First-principles data

lanthanum orthoferrite (R-3c, no. 167) by DFT-r2SCAN → N(E) within ~0.2 eV of EF 0.326 states/eV per atom, spin polarisation near the Fermi level -44.29 %, largest single-site spin moment (m_max) 3.530 Bohr magnetons [experimental value: LaFeO3 (orthorhombic perovskite, Pnma): ordered moment = 4.6 μB (for Fe)]